Computed values

## cubic BaSnO3 (Pm-3m)
r2SCAN results
atomic volume: 14 Å³ per atom
measured: volume = 13.87 Å³/atom (diffraction)

## Ru2CoPtSi8 (R3m)
PET-OMat-S (machine-learned potential) results
lowest optical phonon frequency at Γ (imaginary shown as negative): 54.26 cm-1

## PtHg3Se3Te (P4/mmm)
PET-MAD-S 1.6 (machine-learned potential) results
atomic volume: 23 Å³ per atom

## InScZnO4 (R3m), -1% uniaxial strain along [11-20]
LDA results
atomic volume: 12 Å³ per atom